B2GeO6Pb (R-3) was studied in PBEsol, where its average volume per atom equals 11 Å^3/atom.

Within PET-OMat-S (machine-learned potential), ThCr2Si2-type LaCo2Si2 (I4/mmm) is found to have an average volume per atom of 16 Å^3/atom. In experiments on it, the volume is 16.27 Å³/atom (diffraction).

Within PET-OMat-S (machine-learned potential), CNbTa (P2/m) is found to have an average volume per atom of 14 Å^3/atom.

Within LDA, AuInSb2 (P-4m2) is found to have an average volume per atom of 31 Å^3/atom.

L10 FeNi (started as P4/mmm) was studied in MEAM (force field), where its average volume per atom equals 12 Å^3/atom. Experimentally, it has a volume of 11.49 Å³/atom (diffraction).

Within SevenNet-l3i5 (machine-learned potential), Ag2O3Si (Cmcm) is found to have an average volume per atom of 15 Å^3/atom. Measurements on Ag2O3Si (P212121) find a volume of 13.35 Å³/atom (diffraction).

Within PBEsol, Nb2Al2CN3 (Cmmm) is found to have an average volume per atom of 10 Å^3/atom.

FeNbO6Pb2 (Fm-3m) (spins alternating (001) planes) was studied in PBE, where its average volume per atom equals 13 Å^3/atom.